First-principles data

1T-HfS2 (P-3m1) / LDA / volume 20.7 Å3/atom
VMoN2 (R-3m), on the lattice of TiMoN2 / PBEsol / electronic density of states near the Fermi level (within about 0.2 eV) 0.835 states/eV per atom / avg. Fermi velocity vF 4.032 10⁵ m/s
W5S6Se4 (Cm), -1.6% biaxial strain in the (001) plane / HSE06@PBE / calculated min. direct gap 1.880 eV
MoCr2Si6 (molybdenum chromium silicide) (C222), biaxially strained by +0.5% in the (010) plane / optB86b-vdW / calculated min. direct gap 0.445 eV
ordered PbSr0.5Ca0.5Ti2O6 (I4/mmm) / LDA / volume 11.5 Å3/atom
ZrSnS4 (zirconium tin sulfide), 2D slab, in-plane uniaxial ε = -1%, ⊥ shortest lattice translation / HSE06 / calculated min. direct gap 1.788 eV
LiAlF4 (lithium aluminum fluoride) (Cmmm) / MS2 (remark: doubtful: it includes the strain energy of another functional's geometry) / heat of formation -3.25 eV per atom
Sr2TiRuO6 (strontium titanium ruthenium oxide) (P4/mbm), +2% (001) biaxial strain, out-of-plane dimension fixed / PBE / average nearest-neighbor distance 2.126 Å / shortest bond length from Ru to its first coordination sphere 2.021 Å / maximum first-shell bond length around ruthenium 2.030 Å
SnPbGe2 (tin lead germanide) (Pmn2_1) / PET-OMat-S (machine-learned potential) / volume 31.7 Å3/atom
ordered Sn1.5Ge0.5C (Imm2) / PBE+D3 / electronic density of states near the Fermi level (within about 0.2 eV) 0.081 states/eV per atom / G_VRH 55.03 GPa / E_Hill 134.8 GPa
LiScIr4O8 (lithium scandium iridium oxide) (F-43m) / MACE-MPA-0 (machine-learned potential) / frequency of the lowest Γ-point optical mode (negative values denote imaginary frequencies) 80.69 cm^-1
Zr2AlC MAX phase / PBEsol / heat of formation -0.72 eV per atom
Ba2SnTiO6 (barium tin titanium oxide) (Pmm2) / PBE / lattice parameter a 4.110 Å / b-axis length 8.165 Å / c 4.195 Å / ρ 6.336 g/cm3 / average nearest-neighbor distance 2.155 Å / closest interatomic contact involving tin 2.055 Å
InGaSeTe (P-3m1) / optB88-vdW / volume 31.5 Å3/atom
fluorite-type CoSi2 (Fm-3m) / PET-OMAD-S (machine-learned potential) / volume 12.5 Å3/atom [measured: volume 12.87 Å³/atom (diffraction)]
AgBiOCl2 (Cmcm) / HSE06@PBE / calculated band gap 2.64 eV
ordered Sn0.25Ge0.125Si0.625 (Pm), biaxially strained by +4.5% in the (100) plane / PBEsol / calculated band gap 0.00 eV
intermetallic Ni3Ru (R-3m) / PBE / electronic density of states near the Fermi level (within about 0.2 eV) 1.699 states/eV per atom / avg. Fermi velocity vF 2.357 10⁵ m/s / spin polarization near EF -35.49 % / highest spin magnetic moment among all atomic sites 0.563 μ_B
ordered VW0.5Mo0.5Te4 (P3m1), biaxially strained by -1% in the (0001) plane / revTPSS / calculated band gap 0.00 eV
ordered Sc0.75In0.25N (P2_1/m), +1.5% strain applied along the [100] axis / SCAN / directional harmonic mean hole mass ⟨1/mh*⟩⁻¹ 0.571 m_e
Sr2SnTiO6 (strontium tin titanium oxide) (I4/m), biaxially strained by -1% in the (100) plane / PBEsol / volume 12.4 Å3/atom
SiC (Imm2) / PBE / heat of formation 0.33 eV per atom [measured: SiC (phase not stated): formation enthalpy -65.3 kJ/mol (298 K)]
intermetallic Ir2RhNiAl4 (P4mm), biaxially strained by +1.5% in the (001) plane / PBE / lattice parameter a 3.030 Å / c 11.69 Å / ρ 10.12 g/cm3 / average nearest-neighbor distance 2.581 Å / shortest bond length from Ir to its first coordination sphere 2.616 Å / maximum first-shell bond length around iridium 3.030 Å
KScRu2O6 (potassium scandium ruthenium oxide) (P4/mmm) / MACE-MPA-0 (machine-learned potential) (remark: without LO-TO splitting) / top zone-centre optical mode 776 cm^-1